Benchmark for C3HClS3 (P21/c)

Volume. Calculations give 17.61 Å³/atom with r²SCAN+rVV10, 17.81 Å³/atom with r²SCAN+D3(BJ) and 17.6 Å³/atom with rVV10. In the lab it is 18.71 Å³/atom (295 K, diffraction).